Simulation summary

Crystal	Space group	System	Method	Remark	Average volume per atom [Å³ per atom]	measured
LaLuAg2Cu2Zn6	Imm2	biaxially strained by -0.8% in the (010) plane	GGA-PBEsol	-	16.7	-
1T-NbTe2	-	-0.5% uniaxial strain parallel to [1-100]	r2SCAN+D3(BJ)	-	26.8	unstrained NbTe2 (C2/m): volume = 26.20 Å³/atom (diffraction)
Pd2CuSn2	C2/m	-	MACE-MPA-0 (machine-learned potential)	-	18.9	-
Sn4O5	I4/m	-	MACE-MPA-0 (machine-learned potential)	-	16.7	-
CdZn3O4	Amm2	-	AM05	-	13.6	-
IrPtO4	Cmmm	-	r²SCAN	-	10.8	-
CsPbSb	P3m1	-	GGA-PBEsol	-	41.5	-
HfSe2IBr	C2	-	HSE06+D3(BJ)	-	28.2	-
Cs4Cu3Ag	Pmm2	biaxially strained by +2% in the (001) plane	vdW-DF-cx	-	38.1	-
MgAgZn	I4mm	-	r²SCAN	-	16.8	-
Sn2Ge2SSe3	R3m	+0.75% uniaxial strain parallel to [11-20]	GGA-PBEsol	doubtful: it relaxed to a cell whose proportions differ from the given one's by over 8%	23.4	-
Ta3PtN	Pmmm	-	r2SCAN+SOC	-	14.7	-